Task: estimate the PBE result for W3Mo5N8 (space group Cm) (-2% biaxial strain in the (001) plane).
Answer: density of states within about 0.4 eV of the Fermi level 0.412 states/eV per atom

Q: What does r²SCAN give for RuCo<sub>2</sub>PdSi<sub>8</sub> (space group P4/mmm)?
A: The density of states within about 0.4 eV of the Fermi level is 0.303 states/eV per atom.

Q: What does PBE give for La<sub>3</sub>FeAl<sub>2</sub>O<sub>9</sub> (space group P4/mmm) (4 GPa)?
A: The density of states within about 0.4 eV of the Fermi level is 0.184 states/eV per atom and the spin polarisation near the Fermi level is -59.78 %.

Task: estimate the PBE result for CaCdSn<sub>6</sub>S<sub>8</sub> (space group P-42m) (keeping the CaCdZn<sub>6</sub>S<sub>8</sub> lattice).
Answer: density of states within about 0.4 eV of the Fermi level 0.441 states/eV per atom

Q: What does TPSS give for V<sub>2</sub>STe<sub>2</sub> (space group P-6m2) (antiferromagnetic order between adjacent (0001) planes)?
A: The density of states within about 0.4 eV of the Fermi level is 0.568 states/eV per atom, the spin polarisation near the Fermi level is -22.50 % and the largest spin moment on one atom is 1.110 μB.

Task: estimate the PBEsol result for CoNi<sub>2</sub>B<sub>3</sub> (space group C2/m) (1.5 GPa).
Answer: density of states within about 0.4 eV of the Fermi level 0.369 states/eV per atom

Task: estimate the PBE result for HfSiCSn (space group P3m1) (keeping the GeSiCSn lattice).
Answer: density of states within about 0.4 eV of the Fermi level 0.460 states/eV per atom

Task: estimate the r²SCAN result for ReMoO6 (space group P4/nmm).
Answer: density of states within about 0.4 eV of the Fermi level 0.173 states/eV per atom and highest zone-centre vibration of the computed cell 1015 cm⁻¹

Task: estimate the revPBE result for Zr<sub>10</sub>CrSb<sub>5</sub> (space group I422).
Answer: density of states within about 0.4 eV of the Fermi level 0.876 states/eV per atom

Q: What does r²SCAN give for Ba2CuB2O6 (space group R-3m) (at 12 GPa)?
A: The density of states within about 0.4 eV of the Fermi level is 0.191 states/eV per atom, the spin polarisation near the Fermi level is -99.89 % and the largest spin moment on one atom is 0.691 μB.

Task: estimate the r²SCAN result for Co<sub>3</sub>Ni<sub>2</sub>Si<sub>10</sub> (space group I4/mmm).
Answer: density of states within about 0.4 eV of the Fermi level 0.199 states/eV per atom

Q: What does LDA give for cobalt aluminide (CoAl) (space group P6<sub>3</sub>/mmc) (without spin polarization)?
A: The density of states within about 0.4 eV of the Fermi level is 0.930 states/eV per atom and the energy relative to the ferromagnetic start is 7.12 meV per Co atom.

Q: What does PBEsol+D3(BJ) give for AlB7N6P2 (space group Pm)?
A: The density of states within about 0.4 eV of the Fermi level is 0.117 states/eV per atom.

Task: estimate the PBE result for PdNi6AuIn4 (space group Pmm2) (-0.8% biaxial strain in the (001) plane).
Answer: density of states within about 0.4 eV of the Fermi level 0.748 states/eV per atom, energy relative to the unstrained cell 1.062 meV/atom and mean in-plane stress, positive in tension -1.404 GPa

Task: estimate the LDA result for MnCoPt<sub>2</sub> (space group Pmmm).
Answer: density of states within about 0.4 eV of the Fermi level 1.069 states/eV per atom and largest spin moment on one atom 3.312 μB

Task: estimate the r²SCAN result for spinel cobalt orthotitanate (space group Fd-3m).
Answer: density of states within about 0.4 eV of the Fermi level 0.522 states/eV per atom, spin polarisation near the Fermi level -99.97 % and largest spin moment on one atom 2.642 μB
Experimentally, Co2TiO4 (alloy, Fd-3m) has an ordered moment of 2.11 μB (for Co, 1.6 K, neutron powder diffraction).

Q: What does rev-vdW-DF2 give for V<sub>3</sub>MoSe<sub>6</sub>Te<sub>2</sub> (space group Pm) (keeping the W<sub>3</sub>MoSe<sub>6</sub>Te<sub>2</sub> lattice)?
A: The density of states within about 0.4 eV of the Fermi level is 0.570 states/eV per atom, the spin polarisation near the Fermi level is -11.17 % and the largest spin moment on one atom is 0.839 μB.

Q: What does LDA give for Cd6S3Se2Te (space group P4/mmm) (at 8 GPa) (remark: doubtful)?
A: The density of states within about 0.4 eV of the Fermi level is 0.165 states/eV per atom.

Q: What does r²SCAN give for Fe<sub>2</sub>SnSi (space group P-6m2) (6 GPa)?
A: The density of states within about 0.4 eV of the Fermi level is 0.590 states/eV per atom, the spin polarisation near the Fermi level is -20.39 % and the largest spin moment on one atom is 1.944 μB.

Q: What does LDA give for Nb<sub>7</sub>Co<sub>6</sub> (space group R-3m) (under biaxial strain of +1.5% in the (0001) plane, other dimensions fixed)?
A: The density of states within about 0.4 eV of the Fermi level is 1.163 states/eV per atom.

Task: estimate the PBE result for Sn<sub>3</sub>Sb<sub>2</sub>Te<sub>6</sub> (space group C2/m) (under biaxial strain of +1% in the (010) plane).
Answer: density of states within about 0.4 eV of the Fermi level 0.347 states/eV per atom

Task: estimate the PBE result for La<sub>2</sub>ScAl<sub>3</sub>S<sub>9</sub> (space group Cmmm) (6 GPa).
Answer: density of states within about 0.4 eV of the Fermi level 0.079 states/eV per atom

Q: What does PBEsol give for CuAl2O2S2 (space group Imma) (+1.5% uniaxial strain along [010], other dimensions held)?
A: The density of states within about 0.4 eV of the Fermi level is 0.258 states/eV per atom, the energy relative to the unstrained cell is 1.056 meV/atom and the uniaxial stress, positive in tension is 2.038 GPa.

Q: What does PBE give for TiNb5CN5 (space group P3m1) (at 8 GPa)?
A: The density of states within about 0.4 eV of the Fermi level is 0.428 states/eV per atom.

Q: What does r²SCAN give for HfZr2TaTe8 (space group P2/m)?
A: The density of states within about 0.4 eV of the Fermi level is 0.374 states/eV per atom.

Q: What does RPBE give for Ti<sub>3</sub>CrMo<sub>2</sub>N<sub>6</sub> (space group P-6) (under biaxial strain of -1.5% in the (0001) plane)?
A: The density of states within about 0.4 eV of the Fermi level is 0.282 states/eV per atom, the spin polarisation near the Fermi level is 22.38 % and the largest spin moment on one atom is 0.509 μB.

Task: estimate the PBEsol result for TiTa<sub>2</sub>NbO<sub>8</sub> (space group Immm) (remark: doubtful: the cell isn't fully relaxed).
Answer: density of states within about 0.4 eV of the Fermi level 0.524 states/eV per atom

Task: estimate the PBEsol result for V<sub>10</sub>Sn<sub>3</sub>Si<sub>3</sub> (space group P-62m) (under biaxial strain of -1.2% in the (10-10) plane).
Answer: density of states within about 0.4 eV of the Fermi level 0.846 states/eV per atom, energy relative to the unstrained cell 3.892 meV/atom and mean in-plane stress, positive in tension -3.418 GPa

Q: What does LDA give for Ba<sub>3</sub>VO<sub>5</sub> (space group I4/mcm) (remark: doubtful)?
A: The density of states within about 0.4 eV of the Fermi level is 0.366 states/eV per atom and the spin polarisation near the Fermi level is 70.24 %.

Q: What does PBE give for Nb3VO8 (space group P2/m) (-4.5% biaxial strain in the (001) plane, other dimensions held)?
A: The density of states within about 0.4 eV of the Fermi level is 0.431 states/eV per atom, the spin polarisation near the Fermi level is 33.63 %, the largest spin moment on one atom is 1.558 μB, the energy relative to the unstrained cell is 67.78 meV/atom and the mean in-plane stress, positive in tension is -20.39 GPa.

Task: estimate the rev-vdW-DF2 result for Co<sub>3</sub>SSe<sub>2</sub> (space group P4/nmm) (keeping the Fe<sub>3</sub>SSe<sub>2</sub> lattice) (remark: doubtful).
Answer: density of states within about 0.4 eV of the Fermi level 0.991 states/eV per atom and spin polarisation near the Fermi level 15.40 %

Q: What does r²SCAN give for CrTiCO (space group Cm) (keeping the CrTiCN lattice)?
A: The density of states within about 0.4 eV of the Fermi level is 0.487 states/eV per atom, the spin polarisation near the Fermi level is 11.49 % and the largest spin moment on one atom is 2.039 μB.